Comparing methods with experiment: volume

C5H11MnNO6 (Cc): calculated: r2SCAN+U+rVV10 9.21 Å³/atom | lab: 9.51 Å³/atom (185 K, diffraction); 9.50 Å³/atom (diffraction); 9.50 Å³/atom (diffraction)
langbeinite-type Rb2Cd2Be3F12: calculated: r2SCAN meta-GGA 14.79 Å³/atom | lab: 14.74 Å³/atom (diffraction)
Mn2Si(P2O7)2 (C2/c): calculated: r2SCAN+U 12.5 Å³/atom | lab: 12.35 Å³/atom (diffraction)
KAu(CN)2 (R-3): calculated: DFT (PBEsol) 21.82 Å³/atom; MACE-MPA-0 (machine-learned potential) 23.55 Å³/atom; r2SCAN meta-GGA 22.21 Å³/atom; SevenNet-0 (machine-learned potential) 24.3 Å³/atom; DFT (PBE) 24.12 Å³/atom | lab: 22.41 Å³/atom (diffraction)
Zr2Ni7 (C2/m): calculated: PET-OMat-S (machine-learned potential) 12.85 Å³/atom; r2SCAN meta-GGA 12.63 Å³/atom; EAM (force field) 12.44 Å³/atom; DFT (PBEsol) 12.45 Å³/atom; DFT (PBE) 13 Å³/atom; MACE-MPA-0 (machine-learned potential) 13.07 Å³/atom | lab: 12.76 Å³/atom (diffraction)
C2F6Hg2O6S2 (P-1): calculated: DFT-LDA 13.53 Å³/atom; r2SCAN+D3(BJ) 14.49 Å³/atom; SevenNet-0+D3(BJ) (machine-learned potential) 15.23 Å³/atom; HSE06+D3(BJ) 15.29 Å³/atom; rVV10 14.6 Å³/atom | lab: 15.53 Å³/atom (diffraction)
L12 ScPt3: calculated: optB88-vdW 16.09 Å³/atom; PBE0 15.65 Å³/atom; PET-OMat (a learned potential that was trained on PBE), at its own relaxed structure and not DFT's 16.05 Å³/atom; DFT (PBE) 16.06 Å³/atom; revPBE+D3 15.23 Å³/atom; HSE06 hybrid DFT 15.62 Å³/atom; DFT-LDA 15.06 Å³/atom; AM05 15.34 Å³/atom | lab: 15.50 Å³/atom (diffraction); 15.45 Å³/atom (diffraction)
C5H11Cl2O3V (P-1): calculated: r2SCAN+rVV10 9.76 Å³/atom | lab: 10.35 Å³/atom (173 K, diffraction); 10.75 Å³/atom (173 K, diffraction)